{"compound": "rhombohedral AlGaInS₆Sc", "space_group": "R3, #146", "method": "SevenNet-0 (machine-learned potential)", "E_f [eV/atom]": -0.96}
{"compound": "tetragonal Al₂CuIr", "space_group": "P4/mmm, #123", "system": "under biaxial strain of -2% in the (100) plane", "method": "PBE", "computed E_gap [eV]": 0.00}
{"compound": "cubic O₂V", "space_group": "Fm3̄m, #225", "method": "MACE-MPA-0 (machine-learned potential)", "average volume per atom [Å^3/atom]": 9.2, "observed": "O2V (P21/c): volume 9.84 Å³/atom (diffraction)"}
{"compound": "tetragonal AgLaO₇Ta₂", "space_group": "I4̄m2, #119", "system": "-2% strain applied along the [110] axis", "method": "PBE", "average volume per atom [Å^3/atom]": 15.1}
{"compound": "Fe3Ni2", "space_group": "Fmmm", "system": "-0.5% biaxial strain in the (001) plane", "method": "LDA (VWN)", "mean density of states in a window of roughly ±0.2 eV centred on EF [states/eV per atom]": 1.159, "spin polarization P close to the Fermi level [%]": -4.96, "highest spin magnetic moment among all atomic sites [Bohr magnetons]": 2.286, "observed": "unstrained Fe0.6Ni0.4 (alloy, Fm-3m): ordered moment 2.44 μB (polycrystal, for Fe, 298 K, disordered, neutron scattering)"}
{"compound": "BeCd4Zn3Te8", "space_group": "Pm", "method": "PET-MAD-S 1.6 (machine-learned potential)", "average volume per atom [Å^3/atom]": 30.9}
{"compound": "trigonal Cd₂STe", "space_group": "P3m1, #156", "system": "ε_biax = +3% in the (0001) plane, all other strains zero", "method": "PBEsol", "remark": "without LO-TO splitting", "ω_max(Γ) [1/cm]": 241}
{"compound": "L12 Ga₃Sc", "method": "SCAN", "average volume per atom [Å^3/atom]": 16.9, "observed": "volume 17.17 Å³/atom (diffraction)"}
{"compound": "hcp Pt", "space_group": "P6₃/mmc, #194", "method": "CHGNet 0.3.0 (machine-learned potential)", "average volume per atom [Å^3/atom]": 15.7, "observed": "Pt (Fm-3m): volume 15.09 Å³/atom (diffraction)"}
{"compound": "orthorhombic Ir₂Mn₅Zn", "space_group": "Amm2, #38", "system": "at the lattice parameters of MgMn₅Ir₂", "method": "PBE", "remark": "doubtful", "average nearest-neighbor distance [Å]": 2.608, "avg. NN distance at the Zn site (12 neighbors) [Å]": 2.670}
{"compound": "trigonal AlAsInP", "space_group": "P3m1, #156", "system": "under uniaxial strain of +4.5% in the [112̄0] direction, other dimensions fixed", "method": "HSE06@PBE", "computed E_gap [eV]": 0.99}
{"compound": "hexagonal CF₅Y₃", "space_group": "P6̄2m, #189", "system": "4 GPa", "method": "r²SCAN", "remark": "doubtful", "harmonic mean of the directional hole effective masses [mₑ]": 0.625}